{"formula": "KYbW2O8", "sg": "C2/c", "xc": "r2SCAN+D4", "remark": "in its own antiferromagnetic order", "net magnetic moment μ [Bohr magnetons per atom]": 0.00}
{"formula": "β-AuTi3", "sg": "Pm-3n", "xc": "vdW-DF3-opt2", "net magnetic moment μ [Bohr magnetons per atom]": 0.00}
{"formula": "B2 AlFe", "xc": "HSE06+D3", "remark": "in its own antiferromagnetic order", "net magnetic moment μ [Bohr magnetons per atom]": 0.00}
{"formula": "alpha-Fe2O3", "sg": "R-3c", "xc": "r2SCAN0", "remark": "in its own antiferromagnetic order", "net magnetic moment μ [Bohr magnetons per atom]": 0.00, "measured": "saturation moment per atom = 0.002 μB (α (hematite), in a saturating field, along perpendicular to [111], weak ferromagnetic moment of canted antiferromagnet)"}
{"formula": "Mn2SiO4", "sg": "Pnma", "xc": "HSE06+D3", "remark": "D3 may have made this false; in its own antiferromagnetic order", "net magnetic moment μ [Bohr magnetons per atom]": 0.00}
{"formula": "FeSO4", "sg": "Pnma", "xc": "rVV10", "remark": "in its own antiferromagnetic order", "net magnetic moment μ [Bohr magnetons per atom]": 0.00}
{"formula": "L21 HfInPd2", "xc": "HSEsol", "net magnetic moment μ [Bohr magnetons per atom]": 0.00}
{"formula": "zircon-type O4VYb", "xc": "r2SCANh", "net magnetic moment μ [Bohr magnetons per atom]": 0.17}
{"formula": "CsCl-type CoHf", "xc": "DFT-r2SCAN", "net magnetic moment μ [Bohr magnetons per atom]": 0.48}
{"formula": "stannite-type CoCu2S4Sn", "xc": "MS2", "remark": "in its own antiferromagnetic order", "net magnetic moment μ [Bohr magnetons per atom]": 0.00}
{"formula": "BaFe2Se3", "sg": "Pnma", "xc": "rVV10", "remark": "in its own antiferromagnetic order", "net magnetic moment μ [Bohr magnetons per atom]": 0.00}
{"formula": "Co3Nb", "sg": "P63mc", "xc": "DFT-PBE", "net magnetic moment μ [Bohr magnetons per atom]": 0.56, "measured": "Co3Nb (C15, Fd-3m): saturation moment per atom = 0.128 μB"}
{"formula": "CePO4", "sg": "P21/c", "xc": "LAK", "net magnetic moment μ [Bohr magnetons per atom]": 0.17}
{"formula": "rutile-type CrO2", "xc": "r2SCANh", "net magnetic moment μ [Bohr magnetons per atom]": 0.67, "measured": "saturation moment per atom = 0.677 μB"}
{"formula": "ε-FeSi", "sg": "P213", "xc": "LAK", "remark": "in its own antiferromagnetic order", "net magnetic moment μ [Bohr magnetons per atom]": 0.00, "measured": "FeSi (phase not stated): saturation moment per atom = 0.1 μB (5 K, disordered alloy, per Fe atom, magnetisation measurements)"}
{"formula": "CrP4", "sg": "C2/c", "xc": "r2SCAN+D4", "remark": "in its own antiferromagnetic order", "net magnetic moment μ [Bohr magnetons per atom]": 0.00}
{"formula": "F5Mo", "sg": "C2/m", "xc": "optB88-vdW", "net magnetic moment μ [Bohr magnetons per atom]": 0.00}
{"formula": "CrO6Sc3", "sg": "R-3", "xc": "revPBE+D3", "remark": "in its own antiferromagnetic order", "net magnetic moment μ [Bohr magnetons per atom]": 0.00}
{"formula": "β-BMn", "xc": "MS2", "net magnetic moment μ [Bohr magnetons per atom]": 0.95, "measured": "saturation moment per atom = 0.96 μB"}
{"formula": "BiMnO3", "sg": "C2/c", "xc": "DFT-r2SCAN", "net magnetic moment μ [Bohr magnetons per atom]": 0.80, "measured": "saturation moment per atom = 0.72 μB (monoclinic distorted perovskite, ceramic, 5 K, magnetometry)"}
{"formula": "monoclinic O2W", "xc": "r2SCAN+D4", "net magnetic moment μ [Bohr magnetons per atom]": 0.00}
{"formula": "CuFeSe2", "sg": "P-42m", "xc": "OFR2", "remark": "in its own antiferromagnetic order", "net magnetic moment μ [Bohr magnetons per atom]": 0.00}
{"formula": "bcc V", "xc": "PBE+D3", "net magnetic moment μ [Bohr magnetons per atom]": 0.00}
{"formula": "C15 HfV2", "xc": "DFT (LDA)", "net magnetic moment μ [Bohr magnetons per atom]": 0.00}